URh2Si2 (I4/mmm): calculated and measured properties

Volume. Calculations give 16.3 Å³/atom with GGA-PBE, 16.31 Å³/atom with PET-OMat-S (machine-learned potential), 16.34 Å³/atom with SevenNet-l3i5 (machine-learned potential), 16.69 Å³/atom with rVV10, 16.21 Å³/atom with HSE, 15.7 Å³/atom with GGA-PBEsol, 16.27 Å³/atom with SevenNet-0 (machine-learned potential) and 16.43 Å³/atom with r²SCAN. Measurements give 16.08 Å³/atom (diffraction), 16.10 Å³/atom (diffraction) and 15.94 Å³/atom (diffraction).

Lattice constant a. Calculations give 3.962 Å with GGA-PBEsol. Experiment gives 4.009 Å, 3.994 Å (diffraction) and 4.01 Å (diffraction).

Lattice constant c. Calculations give 10.01 Å with GGA-PBEsol. Experiment gives 10 Å (diffraction) and 10.025 Å.